DFT results

Within DFT (PBEsol), Sc5InN6 (scandium indium nitride) (Cmmm) is found to have a unit-cell parameter a of 4.506 Å, a cell length b of 13.53 Å and a c lattice constant of 4.505 Å.
Within DFT (PBEsol), Hg substituting for Cd in NaTl-type LiCd (Fd-3m) (12.5% Hg) is found to have a unit-cell parameter a of 6.595 Å, an average nearest-neighbor distance at the 8-coordinate dopant site of 2.851 Å and a relative change in volume per atom of -0.128 %.
Within DFT (PBEsol), Cr2FeRuN (chromium iron ruthenium nitride) (P4/mmm) (remark: doubtful) is found to have a unit-cell parameter a of 3.764 Å, a c lattice constant of 3.670 Å, a ρ of 8.779 g/cc, a mean nearest-neighbour (NN) spacing of 2.012 Å, a Fe–neighbour distance averaged over the 2 closest atoms of 1.835 Å and a Ru–neighbour distance averaged over the 2 closest atoms of 2.628 Å.
Within DFT (PBEsol), Ca2Ti2MnO8 (C2/m) is found to have a unit-cell parameter a of 11.03 Å, a cell length b of 6.027 Å, a c lattice constant of 4.921 Å, a ρ of 3.883 g/cc, a mean nearest-neighbour (NN) spacing of 1.954 Å and a conventional unit cell angle β of 110.2 degrees.
Within DFT (PBEsol), intermetallic NiFe (P-6m2) is found to have a unit-cell parameter a of 2.472 Å, a c lattice constant of 4.056 Å, a ρ of 8.859 g/cc, a mean nearest-neighbour (NN) spacing of 2.472 Å and a shortest interatomic distance of 2.472 Å. Measurements on NiFe (tetrataenite, P4/mmm) find a density of 8.28 g/cm³.
Within DFT (PBE), AlGaInO6Sc (R3) is found to have a unit-cell parameter a of 5.210 Å, a c lattice constant of 13.74 Å, a ρ of 5.437 g/cc, a mean nearest-neighbour (NN) spacing of 1.964 Å, an Al–neighbour distance averaged over the 6 closest atoms of 1.958 Å and a Ga–neighbour distance averaged over the 6 closest atoms of 2.050 Å.
GePt6Si7Ti2 (Cm) (pair arrangement: intermediate) was studied in r2SCAN meta-GGA, where its unit-cell parameter a equals 11.12 Å, its cell length b equals 14.35 Å, its c lattice constant equals 8.302 Å and its d_min(Ge–Ge) equals 3.347 Å.
Mn substituting for Cr in TiCrN2 (P4/mmm) (1 in 8) was studied in r2SCAN meta-GGA, where its unit-cell parameter a equals 2.983 Å, its c lattice constant equals 4.190 Å, its average nearest-neighbor distance at the 6-coordinate dopant site equals 2.147 Å and its relative change in volume per atom equals 0.532 %.
layered lithium niobite was studied in DFT (PBEsol), where its unit-cell parameter a equals 2.892 Å, its c lattice constant equals 10.39 Å, its ρ equals 5.818 g/cc, its mean nearest-neighbour (NN) spacing equals 2.110 Å and its shortest interatomic distance equals 2.105 Å. In the lab, it shows a = 2.9, c = 10.46 Å (experimental value quoted from earlier work).
Pb substituting for Sb (next to 8 Cu and 4 Ni) in Ni3Cu3Sb2 (P-4m2) (1 in 8) was studied in DFT (PBEsol), where its unit-cell parameter a equals 3.744 Å, its c lattice constant equals 7.564 Å, its average nearest-neighbor distance at the 12-coordinate dopant site equals 2.693 Å and its relative change in volume per atom equals 0.646 %.
V substituting for Ti in Sr2TiSnO6 (I4/m) (1 in 4) was studied in DFT (PBE), where its unit-cell parameter a equals 5.655 Å, its c lattice constant equals 8.070 Å, its average nearest-neighbor distance at the 6-coordinate dopant site equals 1.966 Å and its relative change in volume per atom equals -0.269 %.
Within r2SCAN meta-GGA, an arsenic dopant on a sulfur site in zinc-blende beryllium sulfide (F-43m) (dopant: As, 6.25%) is found to have a unit-cell parameter a of 4.887 Å, an average nearest-neighbor distance at the 4-coordinate dopant site of 2.201 Å and a relative change in volume per atom of 1.143 %.
alpha-germanium monosulfide was studied in rev-vdW-DF2, where its unit-cell parameter a equals 10.60 Å, its cell length b equals 3.688 Å, its c lattice constant equals 4.279 Å, its ρ equals 4.157 g/cc, its mean nearest-neighbour (NN) spacing equals 2.458 Å and its mean spacing of neighbouring layers equals 5.300 Å. As measured, it has a = 10.44, b = 3.65, c = 4.3 Å (diffraction, on the paper's own axes) and a density of 4.24 g/cm³ (orthorhombic, single crystal, calculated from X-ray cell).
Within DFT (PBEsol), Si substituting for B (site 2 of 4) in InAlB4N6 (Cm) (1 in 12) is found to have a unit-cell parameter a of 10.75 Å, a cell length b of 2.768 Å, a c lattice constant of 6.742 Å, an average nearest-neighbor distance at the 4-coordinate dopant site of 1.760 Å and a relative change in volume per atom of 2.689 %.
Within PBE+D3(BJ), W3MoS8 (tungsten molybdenum sulfide) (Cm) is found to have a unit-cell parameter a of 12.58 Å, a cell length b of 6.313 Å, a c lattice constant of 5.467 Å, a ρ of 7.221 g/cc, a mean nearest-neighbour (NN) spacing of 2.404 Å and a conventional unit cell angle β of 106.8 degrees.
intermetallic MgPb (Pmma) was studied in DFT (PBEsol), where its unit-cell parameter a equals 5.337 Å, its cell length b equals 3.544 Å, its c lattice constant equals 5.338 Å, its ρ equals 7.615 g/cc, its mean nearest-neighbour (NN) spacing equals 3.199 Å and its shortest interatomic distance equals 3.199 Å.
Within r²SCAN+rVV10, Ge2Sc2Se5 (P-3m1) is found to have a unit-cell parameter a of 3.911 Å, a c lattice constant of 15.89 Å, a ρ of 4.970 g/cc, a mean nearest-neighbour (NN) spacing of 2.709 Å and a mean spacing of neighbouring layers of 15.89 Å.
Within PBE+D3(BJ), NbScSe2Te2 (Pmn2_1) is found to have a unit-cell parameter a of 3.617 Å, a cell length b of 6.455 Å, a c lattice constant of 13.05 Å, a ρ of 6.004 g/cc, a mean nearest-neighbour (NN) spacing of 2.679 Å and a mean spacing of neighbouring layers of 6.526 Å.
MnP2GeSe6 (C2) was studied in rev-vdW-DF2, where its unit-cell parameter a equals 6.471 Å, its cell length b equals 11.24 Å, its c lattice constant equals 7.021 Å, its ρ equals 4.518 g/cc, its mean nearest-neighbour (NN) spacing equals 2.337 Å and its conventional unit cell angle β equals 107.3 degrees.
Within DFT (PBE), an iron dopant on a manganese site in manganese selenide (R-3m) (1 of 14 replaced) is found to have a unit-cell parameter a of 3.809 Å, a c lattice constant of 9.315 Å, an average nearest-neighbor distance at the 6-coordinate dopant site of 2.651 Å and a relative change in volume per atom of -0.727 %.
Within DFT (PBEsol), an aluminum dopant on a silicon site in MnP-type palladium monosilicide (Pnma) (1 of 16 replaced) is found to have a unit-cell parameter a of 5.577 Å, a cell length b of 3.418 Å, a c lattice constant of 6.113 Å, an average nearest-neighbor distance at the 8-coordinate dopant site of 2.604 Å and a relative change in volume per atom of 0.263 %.
Within DFT (PBEsol), Ge3SnTe4 (Cm) is found to have a unit-cell parameter a of 7.442 Å, a cell length b of 4.220 Å and a c lattice constant of 14.13 Å.
Within rev-vdW-DF2, As substituting for Se in MoSeTe (P-6m2) (1 in 8) is found to have a unit-cell parameter a of 3.428 Å, a c lattice constant of 13.27 Å, an average nearest-neighbor distance at the 3-coordinate dopant site of 2.559 Å and a relative change in volume per atom of -1.294 %.
CsCl-type LaZn was studied in DFT (PBE), where its unit-cell parameter a equals 3.758 Å, its ρ equals 6.389 g/cc, its mean nearest-neighbour (NN) spacing equals 3.255 Å and its Zn–neighbour distance averaged over the 8 closest atoms equals 3.255 Å. When it is measured, a = 3.76 Å (B2).